According to PBE, substitutional Na on the Hf site (NaHf) in HfMoC2 (P-3m1, no. 164) (on 1 of 9 sublattice sites) has a density of states within about 0.4 eV of the Fermi level of 0.389 states/eV per atom.

At the r2SCAN level, neutral interstitial Ge (Ge_i) in GeSi15 (Cm, no. 8) (48 atoms/cell) shows a largest shift of a host atom of 0.123 Å.

At the PBE+D4 level, a sheet of BiBr3 (C2/m) (1 layer) shows an ionization potential of 7.16 eV.

According to LDA, NiAs-type platinum monobismuthide (P6_3/mmc, no. 194) has a lattice constant a of 4.337 Å and a lattice constant c of 5.465 Å. Experimentally, PtBi (P63/mmc) has a = 4.315, c = 5.49 Å (NiAs type, powder, 298 K, X-ray diffraction).

According to PBEsol, a (100)-oriented α-zirconium monosilicide surface (3.5 Å slab) (remark: doubtful: it includes the strain energy of another functional's geometry) has a surface energy of 2.62 J/m².

At the HSEsol level, a (100)-oriented ramsdellite manganese(IV) oxide surface (18.1 Å slab) (remark: not the ground state; doubtful: the step to a band edge, which was taken from another method's bands, may not hold here) shows a theoretical band gap of 1.67 eV. In experiments on bulk MnO2 (P42/mnm), the band gap is 0.26 eV (powder).

According to LDA, Sc2Si3N4O3 (P-42_1m, no. 113) has a mean electron effective mass of 1.08 electron masses.

At the PBE level, neutral interstitial Si (Si_i) in Ge5Si3 (P3m1, no. 156) (32 atoms/cell) shows a theoretical gap between filled and empty levels of 0.000 eV.

At the HSE06@PBE level, CsICl2 (caesium dichloroiodide) (R-3m, no. 166) shows a theoretical widest gap near the Fermi level of 3.178 eV and a theoretical gap between filled and empty levels of 3.178 eV.

According to MACE-MPA-0 (machine-learned potential), Fe5Co2Pt2Ni (P2/m) has a bulk modulus of 186 GPa.

According to SevenNet-l3i5 (machine-learned potential), a neutral Te-site vacancy (VTe) in BaSrMgTeO6 (F-43m, no. 216) (vs. pure elements, 40 atoms/cell) has a formation energy of 12.73 eV.

According to r2SCAN, a neutral C vacancy (site 2 of 2) in 4H-SiC (P63mc) (under -0.75% of biaxial strain in the (0001) plane, 32-atom cell, C-rich) (remark: doubtful: it includes the strain energy of another functional's geometry) has a formation energy of 4.73 eV.

According to PBEsol, the (010) surface of Ta2O5 (tantalum(V) oxide) (Cmmm, no. 65) (19.5 Å slab) has a mean distance to the nearest neighbour of 1.931 Å, a distance between the film's outermost nuclei of 17.52 Å and a shortest distance between two atoms of 1.880 Å.

At the LAK level, Ge2HfSi3N8 (Pm, no. 6) (remark: doubtful) shows a hole mass (harmonic mean over directions) of 1.820 m_e.

At the PBE level, a slab model of the (111) surface of Ni3Fe (about 8 Å thick, with palladium in place of the outermost nickel) (remark: doubtful) shows a work function of 5.11 eV.

According to PBEsol+D3, a neutral Ga-site vacancy (VGa) (site 2 of 2) in Ga4AlP5 (Imm2, no. 44) (30 atoms/cell) (remark: doubtful) has a net spin moment of the cell of 0.204 μB and a largest spin moment on one atom of 0.095 μB.

According to PET-MAD-S 1.6 (machine-learned potential), zinc-blende cadmium(II) telluride has a bulk modulus of 37 GPa. As measured, CdTe (F-43m) has a bulk modulus of 42.1 GPa.

According to PET-MAD-S 1.6 (machine-learned potential), a neutral Nb-site vacancy (VNb) in 2H-niobium disulphide (supercell size: 24 atoms, chemical potential limit: Nb-rich) (remark: doubtful: it includes the strain energy of another functional's geometry) has a formation energy of 6.17 eV.

According to HSE06@PBE, a (11-20)-oriented GaAlP2 surface (P3m1, no. 156) (5.8 Å slab) has an ionization potential of 6.18 eV.

According to LDA, a (10-10)-oriented 4H-germanium surface (H-terminated 3.5 Å slab) has a theoretical band gap of 1.59 eV.

At the r2SCAN level, Fe (I4/mmm) (under +3% of biaxial strain in the (001) plane) shows a density of states within about 0.4 eV of the Fermi level of 0.716 states/eV per atom, a spin polarisation near the Fermi level of -63.35 % and a largest spin moment on one atom of 2.722 μB. Experiment gives unstrained Fe (fcc, Fm-3m) an ordered moment of 0.7 μB (for Fe, metastable fcc phase).

At the PBE+D3(BJ) level, a (11-20)-oriented Mg2CdZnO4 surface (R3m, no. 160) (7.8 Å slab) shows an electron affinity of 4.33 eV.

At the PBE0@PBE level, PbSnSeTe (R3m, no. 160) shows a theoretical band gap of 1.01 eV.

At the Stillinger-Weber (force field) level, zinc-blende mercuric telluride shows a bulk modulus of 42 GPa. In the lab, it shows a bulk modulus of 47.5 GPa (zincblende, low-temperature limit).

According to WC, the (001) surface of rock-salt HfN (Fm-3m) (9.1 Å film) has a density of states within about 0.2 eV of the Fermi level of 0.449 states/eV per atom.

At the SevenNet-0 (machine-learned potential) level, the (100) surface of InScO3 (C2/m) (11.6 Å film) shows a surface energy of 0.80 J/m².

At the HSE06@PBE level, scheelite hafnium germanate shows a theoretical smallest direct gap of 6.272 eV.

At the LDA level, a (11-20)-oriented L11 NiCu surface (3.7 Å slab) shows a work function of 4.85 eV.

At the PBEsol level, the (11-20) surface of Ca2N (calcium subnitride) (R-3m, no. 166) (8.9 Å slab) shows a work function of 2.36 eV. Experiment gives Ca2N (R-3m) a work function of 2.6 eV (plane perpendicular to the anionic electron layer).

At the PBE0@PBE level, a (110) film of GaSb (about 11 Å thick, with P for the outermost Sb) shows a theoretical band gap of 1.30 eV.

According to LDA, Pb4Hf3ZrS12 (Pm, no. 6) has a formation energy of -1.27 eV per atom.

At the LDA level, a 2D sheet of γ-gallium(II) selenide (2-layer-thick film) shows a hole mass (harmonic mean over directions) of 2.302 m_e.